Simulation summary

formula & space group & system & functional & remark & result & measured \\
\hline
ScGaAl2O6 & R3 & neutral Al-on-Ga antisite, 40-atom cell, from the pure elements & SevenNet-0+D3(BJ) (machine-learned potential) & - & formation energy E_f -2.9 eV & - \\
MgBC & P-6m2 & (11-20) surface plane, thickness t = 10.0 Å & PET-OMat-S (machine-learned potential) & - & surface energy σ 1.3 J/m2 & - \\
ordered In0.5Ga1.5O3 & R3 & - & PBE0@PBE & - & calculated Eg 4.1 eV & In0.5Ga1.5O3 (alloy): band gap 4.55 eV (PLD film) \\
CdZnO2 & Pmn21 & (010) surface, 6.1 Å film & DFT (PBEsol) & doubtful: the gap is so narrow that the bands may be crossed or inverted & calculated minimum direct band gap 0.049 eV & - \\
NaMnP & P4/nmm & (100) surface plane, thickness t = 7.4 Å & DFT (PBEsol) & - & DOS within ~0.2 eV of EF 0.645 states/eV per atom; spin polarisation near the Fermi level -58.00 %; largest on-site spin moment 2.499 μB & - \\
lautite (CuAsS) & Pnma & - & DFT (PBE) & - & ΔHf -0.2 eV per atom & formation enthalpy -64.3 kJ/mol (at 298 K, by electromotive force measurements) \\
H4FeMnO4 & P2/m & atomically thin sheet, 2L & DFT-LDA & not the ground state & work function 1.8 eV & - \\
t-barium tin tetrafluoride & - & atomically thin sheet, 2L & HSE06 hybrid DFT & doubtful: the step to a band edge, which was taken from another method's bands, may not hold here & calculated Eg 4.4 eV & - \\
Au3CuSn4 & C2/m & (100) surface plane, thickness t = 10.8 Å & PBEsol+D3(BJ) & - & DOS within ~0.2 eV of EF 0.474 states/eV per atom & - \\
Pb3ZrTi2O9 & Pmm2 & nitrogen dopant on an oxygen site (site 1 of 6), x_N = 11.1% & HSE06 hybrid DFT & - & calculated widest gap in the density of states around EF 1.472 eV; calculated gap between the highest occupied and lowest unoccupied levels 0.517 eV; total spin magnetic moment of the cell 1 μB; largest on-site spin moment 0.543 μB & - \\
Zr2WTiSe8 & C2/m & atomically thin sheet, layer number N = 1 & DFT-LDA & - & work function 5.4 eV & - \\
AuCuSn2 & P-6m2 & (11-20) surface plane, thickness t = 10.6 Å & DFT (PBEsol) & doubtful & DOS within ~0.2 eV of EF 0.399 states/eV per atom & - \\
Lu2Pd2In & - & (100) thin film, film thickness ~8 Å, plane indexed on the ordered lattice, La replacing the outermost Lu atoms & DFT-LDA & - & work function 2.9 eV & - \\
D03 trimanganese silicide & - & neutral manganese-site vacancy (next to 4 Mn and 4 Si), 32-atom supercell, Mn-rich conditions & MACE-MPA-0 (machine-learned potential) & - & formation energy E_f 1.2 eV & - \\
Zintl phase sodium thallide & - & (001) surface plane, thickness t = 13.4 Å & DFT (PBEsol) & doubtful: it includes the strain energy of another functional's geometry & surface energy σ 0.4 J/m2 & - \\
MgZn4S4Se & R3m & (11-20) surface, 7.8 Å film & DFT (PBE) & - & average nearest-neighbor distance ⟨dNN⟩ 2.327 Å; separation of the film's two opposite outermost atomic planes 6.843 Å; closest atom–atom distance 2.269 Å & - \\
TiMoS2Te2 & P3m1 & bismuth dopant on a titanium site, 1 of 4 replaced & rev-vdW-DF2 & - & lattice parameter a 3.464 Å; cell length c 13.29 Å; average distance from the dopant site to its 3 nearest neighbors 2.637 Å; ΔV_atom/V_atom 3.902 % & - \\
Ge2AsP & - & sheet & DFT (PBEsol) & doubtful: it includes the strain energy of another functional's geometry & enthalpy of mixing from the two-dimensional end members GeP and GeAs of the same structure type 3.138 meV atom⁻¹ & - \\
Sr2H3I & P-3m1 & - & DFT (PBE) & - & mean atomic volume 20 Å^3/atom & - \\
AgGaSeTe & Cc & (010) surface plane, thickness t = 4.3 Å & DFT (PBEsol) & - & average nearest-neighbor distance ⟨dNN⟩ 2.492 Å; separation of the film's two opposite outermost atomic planes 3.491 Å; closest atom–atom distance 2.384 Å & - \\
Si3As4 & P-43m & tin dopant on an arsenic site, 1 of 16 replaced & SCAN & doubtful: it includes the strain energy of another functional's geometry & energy of substitution 1.2 eV & - \\
InGaSe3 & R3c & (11-20) surface plane, thickness t = 3.4 Å & DFT (PBE) & - & electron affinity χ 5.4 eV & - \\
GeLuScTiO6 & R3 & Hf substituting for Lu, 1 in 4 & DFT (PBEsol) & - & total spin magnetic moment of the cell 1 μB; largest on-site spin moment 0.246 μB & - \\
ordered Hf0.75Zr0.25O2 & Amm2 & scandium dopant on a hafnium site (site 1 of 2), 1 of 6 replaced & r2SCAN meta-GGA & - & lattice parameter a 3.603 Å; b 7.200 Å; cell length c 10.32 Å; average distance from the dopant site to its 4 nearest neighbors 2.095 Å; ΔV_atom/V_atom 0.107 % & - \\